DFT results

Formula	Symmetry	Case	Theory	Remark	Result	experiment
In6S7	P21/m	at 6 GPa	DFT (PBEsol)	-	atomic volume 20 Å³ per atom	In6S7 (P21/m) at ambient pressure: volume 22.86 Å³/atom (diffraction)
HfZrSe4	P21/m	-	DFT (PBE)	-	lowest optical phonon frequency at Γ (imaginary shown as negative) 42.27 1/cm	-
ordered Ge₀.₂₅Si₀.₇₅O₂	C2/m	(100) in-plane biaxial strain of -1%	HSE06@PBE	-	computed band gap Eg 6.1 eV	-
GdNi₅	P6/mmm	-1.5% [11-20] uniaxial strain	DFT (PBEsol)	-	atomic volume 13 Å³ per atom	unstrained GdNi5 (P6/mmm): volume 13.76 Å³/atom (diffraction)
Al₂Nb	P6/mmm	-	DFT (PBE)	doubtful: it includes the strain energy of another functional's geometry	ΔHf -0.2 eV per atom	-
ordered HgSe₀.₅Te₀.₅	P3m1	-	DFT (PBEsol)	-	calculated density 7.929 g/cm3; mean nearest-neighbour (NN) spacing 2.704 angstrom; length of lattice vector a 4.477 angstrom; c-axis lattice parameter 7.333 angstrom; mean bond length between the Hg site and its 4 nearest neighbours 2.746 angstrom	-
MnWC₂	Amm2	-	DFT (PBEsol)	-	electronic DOS in a window of about ±0.2 eV centered on the Fermi energy 0.437 states/eV per atom; avg. Fermi velocity vF 3.949 10⁵ m/s	-
ordered Ge₀.₂₅Si₀.₇₅	R3m	biaxially strained by +2.4% in the (0001) plane, cell otherwise fixed	PBE0	-	computed smallest direct gap 1.939 eV	-
Be5Pd	F-43m	-	DFT (PBE)	-	length of lattice vector a 5.990 angstrom; calculated density 4.682 g/cm3; mean nearest-neighbour (NN) spacing 2.237 angstrom; shortest bond length from Be to its first coordination sphere 2.114 angstrom; distance from Be to its farthest first-shell neighbor 2.594 angstrom	a = 5.994 Å (face-centred cubic); Be5Pd (phase not stated): density 4.67 g/cm³ (X-ray density)
ZrSn₃S₈	P-3m1	-	DFT (LDA)	-	computed band gap Eg 0.8 eV	-
WN2	P-6m2	-1% uniaxial strain along [1-100]	DFT (r2SCAN)	-	static dielectric constant 13	-
Fe₅Co₄Ni	P4/mmm	-	MACE-MPA-0 (machine-learned potential)	-	C44 137.6 GPa; isotropic Poisson ratio (VRH) 0.298; longitudinal wave speed cL in a polycrystal 6.284 km/s; transverse elastic wave velocity in the polycrystal 3.371 km/s; θD from elastic constants 493.8 K	-